First-principles data

HSE06 hybrid DFT gives AlLiCs2Cl6 [Fm-3m] (+2.25% (111) biaxial strain) (remark: without LO-TO splitting) a highest phonon wavenumber at q = 0 (without LO–TO splitting) of 324 cm⁻¹.
PET-MAD-S 1.6 (machine-learned potential) gives Sn2AuZr [P4/mmm] a min. optical phonon freq. at Γ (imag. as negative) of 86.77 cm⁻¹.
vdW-DF-cx gives Sc3AlN4 [I4/mmm] (+0.5% biaxial strain in the (001) plane) an atomic volume of 10.7 Å³/atom.
r2SCAN meta-GGA gives KNO2 [Imm2] an atomic volume of 18.3 Å³/atom. As measured, KNO2 (Cm) has a volume of 18.41 Å³/atom (diffraction).
r²SCAN+rVV10 predicts that PtSBr2 [P21/m] (-2% biaxial strain in the (100) plane) has a longest Pt bond length in the first coordination shell of 2.506 Å and an ε_zz (z normal to the (100) plane) of 2.374 %.
rev-vdW-DF2 predicts that Ga2ZnPt2 [P-3m1] has a density of states within about 0.2 eV of the Fermi energy of 0.298 states/eV per atom.
PET-OMat-S (machine-learned potential) predicts that L21 Co2FeGe has a heat of formation of -0.17 eV/atom. When Co2FeGe (Fm-3m) is measured, the formation enthalpy is -46 kJ/mol (give or take 0.022, at 298 K, by direct synthesis calorimetry).
PET-OMat-S (machine-learned potential) predicts that Ga5IrHf [P4/mmm] (remark: without LO-TO splitting) has a highest phonon wavenumber at q = 0 (without LO–TO splitting) of 237 cm⁻¹.
PET-MAD-S 1.6 (machine-learned potential) gives Rh3BaB2 [P6/mmm] a G_H of 89.13 GPa, a Young's modulus E in the Hill approximation of 228.5 GPa, an elastic stiffness coefficient c11 of 312.0 GPa, an elastic stiffness coefficient c12 of 116.1 GPa, an elastic stiffness coefficient c13 of 87.05 GPa and an elastic stiffness coefficient c33 of 369.9 GPa.
PET-OMat-S (machine-learned potential) predicts that PbZnCuAgSe4 [I-4] has an elastic stiffness coefficient c44 of 21.29 GPa, an isotropic Poisson ratio (VRH) of 0.363, a polycrystalline longitudinal sound velocity of 3.356 km s⁻¹, a v_t (polycrystal) of 1.556 km s⁻¹ and a Debye temperature from elastic constants of 175.5 K.
SCAN+rVV10 gives PtNb [Amm2] (+1% [001] uniaxial strain, lateral dimensions fixed) a density of states within about 0.2 eV of the Fermi energy of 0.810 states/eV per atom, a strain energy of 1.465 meV per atom and a uniaxial stress (tension positive) of 3.226 GPa.
optPBE-vdW gives Al2CuCo [Pmc21] a heat of formation of -0.32 eV/atom.
DFT (PBEsol) gives MoGe2 [P6222] a heat of formation of -0.20 eV/atom.
PBE0 predicts that Zn6CdS7 [R3m] has a computed direct band gap of 3.424 eV, a G_H of 31.39 GPa, a Young's modulus E in the Hill approximation of 82.35 GPa, an elastic stiffness coefficient c11 of 121.5 GPa, an elastic stiffness coefficient c12 of 50.39 GPa and an elastic stiffness coefficient c13 of 43.85 GPa.
HSE06 hybrid DFT gives ordered Cd0.6Zn0.4S0.8Se0.2 [R3m] (uniaxial strain ∥ [11-20]: -1%) a computed electronic band gap of 1.69 eV.
HSE06+D3(BJ) predicts that VClBr3 [Pmn21] (P = 4 GPa) has a magnetic moment of 0.20 Bohr magnetons per atom.
DFT (PBEsol) gives Zn2SSe [P-4m2] (+1.6% biaxial strain in the (001) plane) (remark: without LO-TO splitting) a highest phonon wavenumber at q = 0 (without LO–TO splitting) of 306 cm⁻¹.
SG4 gives Bi3Pb2Zn2As [C2] an atomic volume of 32.5 Å³/atom.
rVV10 predicts that Ga2Al4N3P3 [Cm] has a heat of formation of -0.57 eV/atom.
MACE-MPA-0 (machine-learned potential) predicts that ZnPtZr6 [Pm-3] has a G_H of 36.50 GPa, a Young's modulus E in the Hill approximation of 98.23 GPa, an elastic stiffness coefficient c11 of 168.6 GPa, an elastic stiffness coefficient c12 of 74.62 GPa, an elastic stiffness coefficient c44 of 30.80 GPa and an isotropic Poisson ratio (VRH) of 0.345.
HSE06 hybrid DFT gives CaCu2SiSe4 [I-42m] (remark: without LO-TO splitting) a highest phonon wavenumber at q = 0 (without LO–TO splitting) of 424 cm⁻¹.
r²SCAN+rVV10 predicts that Al4Ti2Ta [I4/mmm] has a density of states within about 0.2 eV of the Fermi energy of 0.522 states/eV per atom.
r2SCAN meta-GGA predicts that AuKRbAs [P21/m] has an a of 6.232 Å, a b of 6.374 Å, a unit-cell parameter c of 6.564 Å, a crystal density of 5.269 g/cc, an avg. NN distance r_NN of 2.974 Å and an angle β between the conventional lattice vectors a and c of 106.6 °.
PET-OMAD-S (machine-learned potential) predicts that SnIn3Ag4Sb4 [Pm] has an atomic volume of 22.7 Å³/atom.